Calculated properties

* monoclinic As4MgSn2Zn (Pc): DFT-PBEsol G_VRH 25.29 GPa, aggregate Young's modulus Y (VRH) 65.84 GPa, Poisson's ratio νH in the Hill approximation 0.302, longitudinal sound velocity vl (polycrystalline) 4.239 km s⁻¹, shear sound speed (polycrystalline) 2.259 km s⁻¹
* tetragonal AsBaBe2P (I4mm): SevenNet-0 (machine-learned potential) (remark: doubtful: it relaxed to a cell whose proportions differ from the given one's by over 8%) G_VRH 30.57 GPa, aggregate Young's modulus Y (VRH) 78.74 GPa, elastic stiffness c11 130.2 GPa, elastic stiffness c12 45.58 GPa, elastic stiffness c13 44.02 GPa, elastic stiffness c33 64.67 GPa
* magnesite (MgCO3) (R-3c): PET-OMAD-S (machine-learned potential) G_VRH 72.61 GPa, aggregate Young's modulus Y (VRH) 178.7 GPa, elastic stiffness c11 264.6 GPa, elastic stiffness c12 67.45 GPa, elastic stiffness c13 51.28 GPa, elastic stiffness c33 158.2 GPa [experimental value: shear modulus 68 GPa (magnesite), Young's modulus 169.7 GPa (magnesite), C11 262 GPa (Brillouin scattering), C12 75.6 GPa (ultrasonic), C13 61 GPa (Brillouin scattering), C33 156 GPa (ultrasonic)]
* HgZrF6 (R-3): DFT-PBEsol (remark: doubtful: the cell is unstable against strain in DFT) G_VRH 7.25 GPa, aggregate Young's modulus Y (VRH) 15.05 GPa, elastic stiffness c11 14.25 GPa, elastic stiffness c12 -5.61 GPa, elastic stiffness c13 5.52 GPa, elastic stiffness c33 20.30 GPa
* Rb2SBr6 (Fm-3m): DFT-PBEsol G_VRH 7.47 GPa, aggregate Young's modulus Y (VRH) 19.06 GPa, elastic stiffness c11 21.13 GPa, elastic stiffness c12 10.76 GPa, elastic stiffness c44 9.53 GPa
* Au2In (I4/mcm): SevenNet-0 (machine-learned potential) G_VRH 13.42 GPa, aggregate Young's modulus Y (VRH) 38.13 GPa, elastic stiffness c11 118.2 GPa, elastic stiffness c12 96.01 GPa, elastic stiffness c13 62.24 GPa, elastic stiffness c33 82.52 GPa
* orthorhombic AlAs5Ga4 (Imm2): GFN1-xTB (tight binding) G_VRH 28.83 GPa, aggregate Young's modulus Y (VRH) 73.71 GPa, Poisson's ratio νH in the Hill approximation 0.278, empirically estimated Vickers hardness 4.354 GPa, longitudinal sound velocity vl (polycrystalline) 4.423 km s⁻¹, shear sound speed (polycrystalline) 2.452 km s⁻¹
* hexagonal CaGa3Pd2 (P6/mmm): PET-OMAD-S (machine-learned potential) G_VRH 46.71 GPa, aggregate Young's modulus Y (VRH) 120.4 GPa, elastic stiffness c11 139.4 GPa, elastic stiffness c12 56.71 GPa, elastic stiffness c13 66.60 GPa, elastic stiffness c33 215.8 GPa
* hexagonal AlC2MgMo4 (P-6m2): MACE-MPA-0 (machine-learned potential) G_VRH 70.80 GPa, aggregate Young's modulus Y (VRH) 183.3 GPa, elastic stiffness c11 238.4 GPa, elastic stiffness c12 95.34 GPa, elastic stiffness c13 106.8 GPa, elastic stiffness c33 242.3 GPa
* InGa2AlSb4 (I-42m): rVV10 G_VRH 23.93 GPa, aggregate Young's modulus Y (VRH) 60.48 GPa, elastic stiffness c11 64.67 GPa, elastic stiffness c12 31.35 GPa, elastic stiffness c13 31.67 GPa, elastic stiffness c33 65.26 GPa
* trigonal As2GaIn3N2 (P3m1): PET-MAD-S 1.6 (machine-learned potential) G_VRH 39.25 GPa, aggregate Young's modulus Y (VRH) 102.3 GPa, elastic stiffness c11 140.0 GPa, elastic stiffness c12 59.08 GPa, elastic stiffness c13 55.91 GPa, elastic stiffness c33 159.3 GPa
* hexagonal Ag2AlGaO4 (P-6m2), 2/2 superlattice: DFT-PBEsol G_VRH 55.54 GPa, aggregate Young's modulus Y (VRH) 149.6 GPa, Poisson's ratio νH in the Hill approximation 0.347
* monoclinic SSe2Sn4Te (P2/m): DFT-PBEsol G_VRH 29.35 GPa, aggregate Young's modulus Y (VRH) 74.50 GPa, Poisson's ratio νH in the Hill approximation 0.269, longitudinal sound velocity vl (polycrystalline) 3.897 km s⁻¹, shear sound speed (polycrystalline) 2.190 km s⁻¹, θD from elastic constants 242.2 K
* CdPbSnS3 (Pmn21): DFT-PBEsol G_VRH 20.11 GPa, aggregate Young's modulus Y (VRH) 52.73 GPa, maximum zone-centre vibrational frequency of the computational cell 256.6 cm^-1, excess enthalpy over a mechanical mixture of Pmmn Pb2SnS3 and Pmmn Cd2SnS3 6.869 meV per atom, Poisson's ratio νH in the Hill approximation 0.311, longitudinal sound velocity vl (polycrystalline) 3.384 km s⁻¹
* tetragonal As2KMg2Na (P4mm): PET-OMat-S (machine-learned potential) G_VRH 14.67 GPa, aggregate Young's modulus Y (VRH) 37.30 GPa, elastic stiffness c11 66.57 GPa, elastic stiffness c12 7.07 GPa, elastic stiffness c13 16.75 GPa, elastic stiffness c33 35.92 GPa
* zinc-blende CdS (F-43m): DFT (LDA) G_VRH 18.25 GPa, aggregate Young's modulus Y (VRH) 50.03 GPa, elastic stiffness c11 77.85 GPa, elastic stiffness c12 57.52 GPa, elastic stiffness c44 27.01 GPa [experimental value: CdS (P63mc): Young's modulus 42 GPa; CdS (hexagonal, P63mc): shear modulus 15 GPa (polycrystal, 293 K)]